Calculated properties

| Crystal | Space group | Case | Theory | Remark | Result | lab value |
|---|---|---|---|---|---|---|
| AlNiCoTi | F-43m | - | EAM (force field) | - | volume 13.9 Å³/atom | - |
| TiSn2S3Te3 | P3m1 | - | HSE12 | - | calculated band-gap energy 0.00 eV | - |
| Ag3RhCa4 | R-3m | - | DFT-r2SCAN | - | a-axis length 5.109 Å; unit cell dimension c 24.99 Å; ρ 5.175 g/cm3; average nearest-neighbor distance ⟨dNN⟩ 3.029 Å | - |
| TaTiSi3C5 | Cm | +2% uniaxial strain along [001] | DFT-r2SCAN | - | maximum distance from Ta to its first-shell neighbors 2.095 Å; ⟨ε⊥⟩ -0.419 % | - |
| GaAg2Au2 | P4/mbm | -3% uniaxial strain along [110] | DFT-r2SCAN | doubtful: two programs disagree under PBEsol | reflectance (589 nm) 83.48 %; optical extinction coefficient at a wavelength of 589 nm 4.137; RI at 193 nm 1.123 | - |
| Rb2IrCl2Br4 | I4/mmm | on the lattice of Cs2IrCl2Br4 | DFT-PBEsol | doubtful: the smearing may have much effect on the result | spin polarization P close to the Fermi level -58.31 %; maximum atom-resolved spin moment 0.548 μB | - |
| Lu2S3 | Pnma | - | MACE-MPA-0+D3(BJ) (machine-learned potential) | - | volume 19.6 Å³/atom | - |
| Al2InTlPo4 | P4/mcc | - | DFT-HSE06 | - | calculated band-gap energy 0.28 eV | - |
| C12H4P2Se2 | P-1 | at 6 GPa | HSEsol | - | calculated Eg (direct) 0.683 eV | - |
| CuZn2AlTe4 | C2 | - | DFT-PBEsol | - | energy relative to the I-42m ordering 1.200 meV atom⁻¹ | - |
| C20H14F4O4 | P-1 | - | HSE06+D3(BJ) | - | calculated band-gap energy 3.57 eV | - |
| CoMo5Nb6 | Immm | - | DFT-r2SCAN | - | near-Fermi-level density of states (DOS, window half-width ≈ 0.4 eV) 0.638 states/eV per atom | - |
| MoAl | Pmma | - | DFT (LDA) | - | volume 14.7 Å³/atom | - |
| Cu2MoTi3 | P-3m1 | - | DFT-r2SCAN | - | near-Fermi-level density of states (DOS, window half-width ≈ 0.2 eV) 1.066 states/eV per atom | - |
| rhombohedral BiFeO3 | R3c | +2% biaxial strain in the (11-20) plane | DFT-HSE06 | - | magnetization M 0.00 Bohr magnetons per atom | BiFeO3 (perovskite): saturation moment per atom = 0.01 μB (in a saturating field, 5 K, weak ferromagnetism of canted antiferromagnet, epitaxial film, SQUID magnetometry) |
| Li3SeH | Pm-3m | - | DFT-HSE06 | - | volume 12.0 Å³/atom | - |
| Ag3Rh3Ir6Al4 | Cm | - | DFT-r2SCAN | - | Debye temperature from elastic wave velocities 317.7 K | - |
| rock-salt HgSe | - | at 6 GPa | mBEEF | - | volume 21.8 Å³/atom | HgSe (F-43m) at ambient pressure: volume = 28.15 Å³/atom (diffraction) |
| NiAu5As | P4/mmm | - | r²SCAN+rVV10 | - | ΔEf 0.19 eV per atom | - |
| Pd2BaAsSb | I4/mmm | +6.75% shear strain between [001] and [110] | LAK | - | near-Fermi-level density of states (DOS, window half-width ≈ 0.2 eV) 0.382 states/eV per atom | - |
| Zn4Cd2MgTe7 | R3m | at 2 GPa | DFT-r2SCAN | - | me* 0.12 m_e | - |
| CoVTa | P4/nbm | - | optPBE-vdW | - | calculated band-gap energy 0.00 eV | - |
| FeCo3 | P4/mmm | - | DFT-HSE06 | not the ground state | magnetization M 1.24 Bohr magnetons per atom | - |
| NbSrF6 | Fm-3m | -3.6% uniaxial strain along [110] | DFT (LDA) | - | near-Fermi-level density of states (DOS, window half-width ≈ 0.2 eV) 1.634 states/eV per atom; strain energy 1.367 meV atom⁻¹; σ_uniaxial (tensile > 0) -0.612 GPa | - |